DFT results

Crystal	Space group	Case	Theory	Result	lab value
SbTaP2I2	P-6m2	at 2 GPa	PBE+D3(BJ)	volume 25.3 Å³/atom	-
W3MoO12	I4mm	-2% biaxial strain in the (001) plane	PW91	theoretical smallest direct gap 0.265 eV	-
RuNiAl$_2$	#123	+4.5% shear strain between [100] and [001]	MACE-MPA-0 (machine-learned potential)	energy relative to the unstrained cell 8.219 meV/atom; shear stress 4.531 GPa	-
B$_6$Sb$_5$N	#157	-	revPBE	mean electron mass 0.31 m_e	-
CuCo$_2$Ni	#166	-	EAM (force field)	shear modulus (Hill average) 67.85 GPa; Young's modulus (Hill average) 178.4 GPa; elastic constant C11 280.3 GPa; elastic constant C12 116.2 GPa; elastic constant C13 89.47 GPa; elastic constant C33 295.6 GPa	-
PdFeCo	#107	on the lattice of MnFeCo	PBE	resistivity times mean free path, ρλ (in the basal plane) 5.511 10⁻¹⁶ Ω m²; resistivity times mean free path, ρλ (along c) 9.758 10⁻¹⁶ Ω m²	-
ordered In$_{0.5}$Ga$_{0.5}$N	#8	+3% uniaxial strain along [100], other dimensions held	HSE06@PBE	theoretical band gap 1.05 eV	In0.5Ga0.5N (alloy, wurtzite, P63mc): band gap = 1.75 eV (film, 295 K, optical absorption)
CsSnBrI$_2$ perovskite	#123	-	PET-MAD-S 1.6 (machine-learned potential)	shear modulus (Hill average) 8.55 GPa; Young's modulus (Hill average) 22.01 GPa; elastic constant C11 39.28 GPa; elastic constant C12 4.02 GPa; elastic constant C13 6.85 GPa; elastic constant C33 41.76 GPa	-